Formula, Symmetry, System, experiment, Theory, Remark, Calculated Eg [eV]
tetragonal LaInAl2N4, I-4, -, -, DD-r²SCANH, -, 2.29
InGaTe, P3m1, +2% uniaxial strain along [0001], -, HSE06 hybrid DFT, -, 0.00
alpha-zinc pyrovanadate, C2/c, -1% uniaxial strain along [001], -, HSE06 hybrid DFT, -, 4.26
monoclinic RbKAuBi, P2_1/m, -, -, HSE06 hybrid DFT, -, 1.44
hexagonal Mn2Pb, P6_3/mmc, -, -, HSE06 hybrid DFT, -, 0.00
Cd2Br3Cl3, C2, at 0.5 GPa, -, HSE06 hybrid DFT, -, 3.77
orthorhombic Ga2Al2PAs3, Amm2, -, -, optB86b-vdW, -, 1.06
hexagonal KInO2, P6_3/mmc, +2% biaxial strain in the (11-20) plane, -, HSE06 hybrid DFT, -, 3.48
Cu2Al2S3Te, C2, "+2.25% biaxial strain in the (100) plane, other dimensions held", -, HSE06 hybrid DFT, -, 2.31
cubic Na2SrOsO6, Fm-3m, -, -, r2SCAN meta-GGA, -, 1.06
hexagonal TiAg3, P6_3/mmc, "+2% biaxial strain in the (0001) plane, other dimensions held", -, HSE03, -, 0.00
monoclinic NaAsS2, Pm, -, NaAsS2 (P21/c): band gap = 2.23 eV, HSE06 hybrid DFT, -, 0.88
TiNb3C2P2, P3m1, -, -, HSE03+SOC, -, 0.00
monoclinic TaNbO2I4, Cm, -, -, TASK, -, 1.28
orthorhombic SiGeCl4, Pmn2_1, +3% biaxial strain in the (100) plane, -, HSE06+D3, -, 2.95
WTiN, P2/m, on the lattice of WMoN, -, r2SCAN meta-GGA, -, 0.00
1T-TaS2, P-3m1, -1.2% biaxial strain in the (0001) plane, -, GW (G0W0 from PBEsol), -, 0.00
r-BN, R3m, at 1 GPa, "BN (3-layer polytype, R3m) at ambient pressure: optical gap = 5.95 eV (8 K, micro-photoluminescence)", HSE06 hybrid DFT, -, 5.32
orthorhombic B4PAs2Sb, Pmm2, -, -, MS1, -, 1.01
CdZn3S4, Amm2, -, "Cd0.25Zn0.75S (alloy, P63mc): band gap = 3.2 eV (film, optical absorption)", r²SCAN+D3(BJ), -, 2.23
orthorhombic YScN2, Pmmn, -, -, HSE06 hybrid DFT, -, 0.96
wurtzite cadmium selenide, -, +1% biaxial strain in the (10-10) plane, unstrained CdSe (P63mc): band gap = 1.74 eV (300 K), TPSS, -, 0.70
tetragonal Li2InGaSe4, I-4, "+3% uniaxial strain along [001], other dimensions held", -, HSE06 hybrid DFT, -, 2.77
monoclinic VNO, P2_1/c, on the lattice of NbNO, -, DFT (PBEsol), doubtful: the gap is so narrow that the bands may be crossed or inverted, 0.06
monoclinic Al2Ga2SiO8, C2/m, -, -, HSEsol, -, 5.27
tetragonal Ag2AuTlTiTe4, P-42m, -, -, DFT-LDA, -, 0.75
hexagonal PtAl6Si2, P-62m, -, -, DFT (PBEsol), -, 0.00
monoclinic barium metaniobate, C2/m, -, "BaNb2O6 (C2221): band gap = 3.84 eV (powder, diffuse reflectance)", HISS, -, 5.88
orthorhombic Cu2SiS3, Imm2, -1.5% biaxial strain in the (010) plane, unstrained Cu2SiS3 (Cc): band gap = 2.56 eV (powder), DD-PBE0, -, 1.22
monoclinic Sc8Si3C3, C2, -, -, HSE06 hybrid DFT, -, 0.00
tetragonal Sr3CaBr8, I4/mmm, -1.5% uniaxial strain along [001], -, HSE06 hybrid DFT, -, 5.13
monoclinic Pb4Te2Br3Cl, Cm, -, -, DFT-LDA, -, 1.57